34 nm of silicon doped with phosphorus to 1×10²¹ cm⁻³ over a background boron concentration of 5×10¹⁸ cm⁻³ following a 0.003 s anneal at 1130 °C | r²SCAN solubility by mass action in a pair-diffusion simulation | surface concentration of electrically active dopant: 23.7 10¹⁹ cm⁻³
ordered Ba$_{0.5}$Sr$_{0.5}$Cu (P6$_{3}$mc, no. 186) | r²SCAN+rVV10 | ΔE$_{f}$: -0.03 eV/atom
cesium hexafluoroantimonate (R$\bar{3}$, no. 148) | r2SCAN | mass per unit volume: 4.23 g/cm³ | energy relative to competing phases: -99 meV atom⁻¹ | energy of cohesion: 3.86 eV/atom
CoSi$_{2}$–Si junction (type B, P fraction 1/3 in atomic layer 2, doping density N = 1.5 × 10²⁰ cm⁻³) | PBE | work of separation (WoS): 2.61 J m-2
CaPd6Sb (Fm-3m) | r2SCAN | total magnetic moment per atom: 0.00 μ_B/atom
Pb$_{3}$Cu$_{2}$Si$_{2}$S$_{8}$ (C2, no. 5) | r²SCAN+rVV10 | ΔE$_{f}$: -0.60 eV/atom
RbNa$_{5}$Be$_{8}$O$_{11}$ (P$\bar{1}$, no. 2) | r2SCAN | mass per unit volume: 2.77 g/cm³ | energy relative to competing phases: -4 meV atom⁻¹ | energy of cohesion: 5.14 eV/atom
dilute solid solution of silicon in aluminum held at 250 °C and −1.5 GPa | PBEsol barriers and modes in the five-frequency model (remark: positive pressure is hydrostatic tension) | solute diffusion coefficient as log₁₀ D (D in cm²/s): -15.71
KNa$_{2}$VO$_{4}$ (I$\bar{4}$2m, no. 121) | HSE06 | computed band gap: 5.55 eV
CaYTi$_{4}$Si$_{2}$ (Amm2, no. 38), (001) facet | r2SCAN | surface energy σ: 0.64 J m-2
MoS$_{2}$ doped to 10^19.4 cm⁻³ with niobium, grown at 900 °C in 10^−3.5 bar of hydrogen with the anion chemical potential a fraction 0.4 of the way from the anion-poor to the anion-rich limit, and subsequently annealed at 425 °C | r²SCAN (remark: hydrogen from H2 or its compound with the anion, whichever gives it the lower chemical potential) | log10 hole carrier concentration (cm-3): 18.90 | log10 of the solid solubility limit in atoms/cm³: 20.45 | supersaturation (μ − μ$_{sat}$): -0.592 eV
LaNi$_{4}$Al (Cmmm, no. 65) | r2SCAN | cell volume per atom: 14.6 Å3/atom
thallium metaphosphate (P2$_{1}$/c, no. 14) | HSE06 | computed E$_{g}$^dir: 5.27 eV
SrAlSiN3 (Cc) | an estimate of Eu²⁺'s light (r²SCAN+U ΔSCF and a learned potential's force constants) | estimated Stokes shift of the Eu²⁺ emission: 0.34 eV | estimated FWHM of the Eu²⁺ emission band at room temperature: 235 meV
Li2MgZrO4 (P2/c) | r²SCAN+rVV10 | cell volume per atom: 10.0 Å3/atom
RhIrB2 (P-6m2) | r2SCAN | mass per unit volume: 12.77 g/cm³ | energy relative to competing phases: 6 meV atom⁻¹ | energy of cohesion: 6.55 eV/atom | density of states at the Fermi level: 0.13 per eV per atom